Calculated properties

PbSn2SSe2 in P-3m1, -2.4% biaxial strain in the (11-20) plane by optB86b-vdW -> strain energy per atom 10.46 meV/atom, mean in-plane stress σ∥ (positive = tensile) -2.617 GPa
NbMoS3Se in P3m1, at 6 GPa by r²SCAN+D3(BJ) -> V/N 17.6 Å^3/atom
ordered PtNiSi0.5Ge1.5 in Pm, No. 6 by AM05 -> electronic density of states near the Fermi level (within about 0.2 eV) 0.369 states/eV per atom
ordered Rb0.5K0.5CrF4 in Pmmn, No. 59 by PBE+U -> lattice parameter along the a axis 7.597 Å, unit cell dimension b 7.617 Å, cell parameter along the c axis 6.375 Å
Zn5Se2Te3 in C2/m by PBE -> theoretical band gap 0.00 eV
SrMgS2 in R-3m, No. 166 by HSE06@PBE -> theoretical smallest valence-to-conduction band gap at the same k-point 4.075 eV
SnZnSe2 in R-3m by PBEsol -> electronic density of states near the Fermi level (within about 0.2 eV) 0.164 states/eV per atom, average electron speed at the Fermi level 6.140 10⁵ m/s
bct C in I4/mmm, No. 139 by SevenNet-0 (machine-learned potential) -> V/N 6.0 Å^3/atom [measured: C (Fd-3m): volume 5.67 Å³/atom (293 K, diffraction)]
NdAuSn in P63mc, No. 186 by MACE-MPA-0 (machine-learned potential) -> formation energy from the elements -0.85 eV per atom
Li4MnCo3O8 in R-3m, No. 166, (0001) in-plane biaxial strain of -2% by PET-OMat-S (machine-learned potential) -> strain energy per atom 7.704 meV/atom, mean in-plane stress σ∥ (positive = tensile) -7.599 GPa
Sr2RuSnO6 in I4/m, +1.6% uniaxial strain along [001] by PBE -> lattice parameter along the a axis 5.645 Å, cell parameter along the c axis 8.326 Å, crystal density 6.146 g/cc, mean NN distance 2.140 Å, shortest Ru nearest-neighbour distance 2.018 Å, distance from ruthenium to the furthest atom in its first coordination sphere 2.027 Å
Hf2PtNiSi4 in Pm, No. 6 by LDA -> average Hf-site bond length (first coordination sphere) 2.879 Å
cubic Na3PS4 by GW (G0W0 from PBE) -> theoretical band gap 3.95 eV [measured: Na3PS4 (P-421c): band gap 4.05 eV (powder, UV-vis diffuse reflectance)]
ordered CdS0.5Se0.5 in P63mc, No. 186 by PBEsol (remark: doubtful) -> V/N 26.3 Å^3/atom
SiO2 in Cc, -2.4% uniaxial strain along [010] by PBEsol (remark: doubtful) -> hole effective mass mh* harmonically averaged over directions 2.348 m_e
ordered PbZr0.5Ti0.5O3 in P4/mmm, No. 123 by PBE -> V/N 13.6 Å^3/atom
SrZnF4 in P4/mmm, No. 123 by PET-MAD-S 1.6 (machine-learned potential) -> V/N 13.1 Å^3/atom [measured: SrZnF4 (I41/a): volume 14.42 Å³/atom (diffraction)]
AgCuCl2 in P3m1, No. 156 by PBEsol -> conduction-band effective mass 0.18 m_e
PdNiGeSi in P21/m, No. 11, (001) in-plane biaxial strain of +1.5% by PBE -> lattice parameter along the a axis 5.570 Å, unit cell dimension b 3.501 Å, cell parameter along the c axis 6.008 Å, crystal density 7.535 g/cc, mean NN distance 2.394 Å, shortest Pd nearest-neighbour distance 2.462 Å
BaMnSb2 in I4/mmm, No. 139, P = 8 GPa by r²SCAN -> V/N 26.7 Å^3/atom [measured: BaMnSb2 (I4/mmm) at ambient pressure: volume 31.22 Å³/atom (diffraction)]
BP in R3m, No. 160 by rev-vdW-DF2 -> theoretical smallest valence-to-conduction band gap at the same k-point 0.881 eV [measured: BP (F-43m): smallest direct gap 4.25 eV (film, photo- and electroreflectance)]
HfZr5N6 in P-6m2, No. 187, shear strain of +0.75% between the [0001] and [1-100] directions by PBEsol -> electronic density of states near the Fermi level (within about 0.4 eV) 0.262 states/eV per atom, strain energy per atom 0.243 meV/atom, shear stress 0.917 GPa
BiTi2SbO6 in Cm, No. 8 by PBE -> V/N 14.0 Å^3/atom
Cu2ScAlO4 in P-6m2, No. 187, (11-20) in-plane biaxial strain of -1.5% by PBEsol -> V/N 11.1 Å^3/atom